Formula & Symmetry & Case & Theory & Remark & Result & experiment \\
\hline
MgZn2HgSe4 & I-4 & - & GGA-PBEsol & - & energy of formation -0.7 eV per atom & - \\
Be2Pb5S5Se2 & Cm & - & MGGAC & - & calculated band gap 1.1 eV & - \\
lithium perrhenate & I41cd & - & r2SCAN meta-GGA & - & energy of formation -2.0 eV per atom & LiReO4 (phase not stated): formation enthalpy = -1060.4 kJ/mol, or -1.8317 eV/atom (298.15 K) \\
CrPd6Au2 & C2/m & - & r²SCAN-L & - & net moment 0.4 μB per atom & - \\
ZrSPo & Pnma & +3% uniaxial strain along [100] & PET-MAD-S 1.6+D3(BJ) (machine-learned potential) & - & volume 29 Å³ per atom & - \\
MoIr3 & P63/mmc & - & revTPSS & - & density of states within about 0.2 eV of the Fermi level 0.587 states/eV per atom & - \\
silver thiophosphate & Pmn21 & - & r2SCAN meta-GGA & - & volume 21 Å³ per atom & volume = 21.32 Å³/atom (diffraction) \\
CoFe7 & Fm-3m & on the lattice of CoCu7 & PBEsol+DMFT & - & calculated band gap 0.0 eV & - \\
In2Ga2AsSb3 & R-3m & -1.5% uniaxial strain along [0001] & r2SCAN meta-GGA & - & energy relative to the unstrained cell 0.741 meV/atom; uniaxial stress, positive in tension -0.613 GPa & - \\
HfPtNi4 & F-43m & - & RPA@PBEsol & doubtful: it includes the strain energy of another functional's geometry & energy of formation -0.5 eV per atom & - \\
Pt3Cu5 & P4mm & - & SevenNet-l3i5 (machine-learned potential) & - & shear modulus (Hill average) 57.87 GPa; Young's modulus (Hill average) 157.6 GPa; elastic constant C11 253.4 GPa; elastic constant C12 155.9 GPa; elastic constant C13 173.3 GPa; elastic constant C33 204.7 GPa & - \\
Fe2Mn3Pt & P-3m1 & (0001)-plane biaxial strain: -3.6% & GGA-PBEsol & - & net moment 1.8 μB per atom & - \\
Cs2PuCl6 & P-3m1 & - & r2SCAN meta-GGA & - & largest spin moment on one atom 3.850 μB & - \\
Ni2AuSn4 & R-3m & - & GGA-PBEsol & - & energy of formation -0.3 eV per atom & - \\
CsRbAg2Br6 & P4/mmm & ordered P4/mmm structure with 33% unlike-atom pairs & r2SCAN meta-GGA & doubtful: the cells may differ in a second way, such as a distortion that only some of them made, so their differences needn't come from the stated change & density of states within about 0.4 eV of the Fermi level 0.273 states/eV per atom; energy relative to the I-4m2 order 0.508 meV/atom & - \\
Lu2AsTe & P63/mmc & - & r²SCAN+SOC & - & density of states within about 0.4 eV of the Fermi level 0.374 states/eV per atom & - \\
Pb2MgSTeSe & Cm & - & r²SCANh & - & volume 28 Å³ per atom & - \\
moissanite-6H (silicon carbide) & - & +1.8% [11-20]/[1-100] shear strain & DFT-LDA & - & mean electron mass 0.47 electron masses & unstrained SiC (6H, P63mc): electron mass = 0.61 m_e \\
Cs3Au2Cl3IBr & I-4m2 & - & HSE06 hybrid DFT & - & volume 39 Å³ per atom & - \\
TiTa4Fe5 & P4/mmm & (001)-plane biaxial strain: +2.4%, cell clamped out of plane & r2SCAN meta-GGA & doubtful & density of states within about 0.2 eV of the Fermi level 0.643 states/eV per atom; spin polarisation near the Fermi level 45.45 %; largest spin moment on one atom 1.617 μB & - \\
RuCuAl & Imma & [001] axis strained uniaxially by -0.5% & PET-OMat-S (machine-learned potential) & - & energy relative to the unstrained cell 0.195 meV/atom; uniaxial stress, positive in tension -0.972 GPa & - \\
PdGeS2Se & C2/m & (010)-plane biaxial strain: +1.5% & revTPSS & - & mean electron mass 0.42 electron masses & - \\
CaLi4P2 & Cmmm & - & GGA-PBEsol & - & energy of formation -0.6 eV per atom & - \\
2H-LiTaSe2 & P63/mmc & - & SevenNet-0 (machine-learned potential) & - & energy of formation -1.0 eV per atom & - \\
Ni2Co3RuSi4 & C2/m & - & GGA-PBEsol & - & energy of formation -0.5 eV per atom & - \\
tin(II) bromide & Pnma & [001] axis strained uniaxially by +3% & r²SCAN+rVV10 & - & hole mass (harmonic mean over directions) 1.553 m_e; energy relative to the unstrained cell 0.781 meV/atom; uniaxial stress, positive in tension 0.249 GPa & - \\
Nb2Re2S7Te & Pm & [010] axis strained uniaxially by +1% & rVV10 & doubtful: two programs disagree under rVV10 & mean electron mass 2.65 electron masses & - \\
Ni2CuIn5 & Imm2 & - & rev-vdW-DF2 & doubtful: it includes the strain energy of another functional's geometry & energy of formation 0.0 eV per atom & - \\
CoPtAl2 & P21 & [100] axis strained uniaxially by -1.5% & HSE06 hybrid DFT & - & density of states within about 0.2 eV of the Fermi level 0.180 states/eV per atom; spin polarisation near the Fermi level -41.59 %; largest spin moment on one atom 1.517 μB & - \\
Ca2Ag2GaSn3 & Cm & at 0.5 GPa & HSE06 hybrid DFT & - & density of states within about 0.2 eV of the Fermi level 0.311 states/eV per atom & - \\
Ta3WAs4 & Pm & - & GGA-PBEsol & - & density of states within about 0.4 eV of the Fermi level 0.409 states/eV per atom; energy relative to the Cc order -1.793 meV/atom & - \\
Mn2FePtPd2 & P4mm & [110] axis strained uniaxially by +3% & MS-PBEl & not the ground state & net moment 2.1 μB per atom & - \\